delafossite CuFeO₂ by r²SCAN+D3 (remark: with HSE06's ε∞) -> highest zone-center phonon frequency with LO-TO splitting 714 cm^-1
NbI₅ [P1̄] by r²SCAN+rVV10 -> ΔEf -0.53 eV/atom [experimental value: NbI5 (phase not stated): formation enthalpy = -268.6 kJ/mol (298 K)]
Zr₅Pb₃ [P6₃/mcm] by HSE06+D3 -> ΔEf -0.46 eV/atom [experimental value: formation enthalpy = -404 kJ/mol, or -0.524 eV per atom (give or take 0.032, by direct synthesis calorimetry)]
Pb₃Bi(PO₄)₃ [Cc] by vdW-DF-cx -> volume per atom 14.7 Å^3/atom
stibiocolumbite (NbSbO₄) by revPBE -> ΔEf -1.97 eV/atom
Ti₂CS MAX phase by PBE+D3 -> volume per atom 12.1 Å^3/atom [experimental value: volume = 12.49 Å³/atom (diffraction)]
zinc-blende HgSe [F-43m] by hybrid DFT (HSE06) (remark: without LO-TO splitting) -> highest-frequency Γ mode without LO–TO splitting 119 cm^-1 [experimental value: highest zone-centre phonon = 133 cm⁻¹ (90 K, Raman scattering)]
CsCl-type MgAg by BLYP -> ΔEf -0.30 eV/atom [experimental value: formation enthalpy = -0.19 eV/atom]
hexagonal LaBr₃ by DFT (LDA) -> ΔEf -2.05 eV/atom [experimental value: formation enthalpy = -907.2 kJ/mol]
farringtonite Mg₃(PO₄)₂ [P2₁/c] by r²SCANh -> calculated VBM–CBM gap 6.89 eV
YAH (YAlO₃), geometry optimized with r2SCAN by r²SCANh -> calculated VBM–CBM gap 5.21 eV
SiS2-type BeCl₂ by RPBE (remark: it relaxed far from the starting structure) -> ΔEf -1.44 eV/atom [experimental value: formation enthalpy = -489.9 kJ/mol (α', 298 K)]
CeSi [Pnma] by DFT (PBEsol) -> volume per atom 22.3 Å^3/atom [experimental value: volume = 24.42 Å³/atom (diffraction)]
ottemannite Sn2S3 [Pnma] by PET-MAD (a learned potential that was trained on r²SCAN), at its own relaxed structure and not DFT's -> ΔEf -0.48 eV/atom [experimental value: formation enthalpy = -254 kJ/mol (at 298 K, by Knudsen effusion)]
hexagonal GaN by HSEsol -> highest zone-center phonon frequency with LO-TO splitting 766 cm^-1 [experimental value: zone-centre LO phonon = 740 cm⁻¹ (wurtzite, single crystal, 298 K, E1, Raman scattering)]
Ni3Sn-type Mg₀.₇₅Cd₀.₂₅ by RPBE -> longitudinal acoustic velocity (vL) 4.28 km/s, shear wave velocity 2.35 km/s, Debye temperature θD 274 K [experimental value: Debye temperature = 290 K]
Sr(N₃)₂ [Fddd] by r²SCAN+D3 (remark: of the electrons alone, at long wavelengths) -> refraction index 1.69, optical birefringence 0.365
fluorite-type SrCl₂ by optB88-vdW -> zone-center transverse-optic mode frequency ωTO 143 cm^-1 [experimental value: zone-centre TO phonon = 148 cm⁻¹ (fluorite, 298 K)]
Te-I, geometry optimized at the r²SCAN+rVV10 level by G0W0 from HSE06 -> calculated min. direct gap 0.67 eV [experimental value: band gap = 0.34 eV (300 K)]
sylvite (KCl) by r²SCAN+rVV10 -> longitudinal acoustic velocity (vL) 4.18 km/s, shear wave velocity 2.32 km/s, Debye temperature θD 235 K [experimental value: longitudinal speed of sound = 3.926 km/s (295 K, Voigt-Reuss-Hill average of measured elastic constants), transverse speed of sound = 2.17 km/s (from the shear modulus and density), Debye temperature = 230 K (low-temperature value)]
millerite (NiS) by DFT (PBE) -> ΔEf -0.37 eV/atom [experimental value: formation enthalpy = -82 kJ/mol (millerite, 298.15 K)]
CsCdInTe₃ [C2/c] by vdW-DF-cx -> ΔEf -0.60 eV/atom
fcc PdH by rVV10 -> unit-cell parameter a 4.169 angstrom [experimental value: a = 4.09 Å (powder, 77 K)]
Tb₄GaSbS₉ [Aea2] by r²SCAN0 -> volume per atom 22.0 Å^3/atom [experimental value: volume = 21.94 Å³/atom (293 K, diffraction)]
orthorhombic K₃SbS₄ by r²SCAN0 -> highest zone-center phonon frequency with LO-TO splitting 408 cm^-1
NdGaO₃ [Pnma] by HSEsol (remark: the highest of several in any direction) -> longitudinal-optical (LO) phonon frequency at the Brillouin zone center 671 cm^-1
O'3-NaNiO2 [C2/m] by DFT (PBEsol) (remark: in its own antiferromagnetic order) -> magnetic moment 0.00 μB/atom
LiTi₂O₄ spinel by DFT (PBE) -> magnetic moment 0.00 μB/atom
Be2C [Fm-3m] by r²SCAN-L -> ΔEf -0.23 eV/atom [experimental value: formation enthalpy = -28 kcal/mol (cubic)]
ilmenite NiTiO₃ by r²SCAN+rVV10 -> calculated min. direct gap 2.41 eV
La5Ge3 [P63/mcm] by DFT (LDA) -> magnetic moment 0.00 μB/atom
In₆S₇ [P2₁/m], geometry optimized with r2SCAN by r²SCAN with independent particles and HSE06's gap, where absorption reaches 1 per μm -> calculated Eg^opt 1.19 eV [experimental value: band gap = 0.64 eV (single crystal, electrical conductivity and Hall coefficient against temperature)]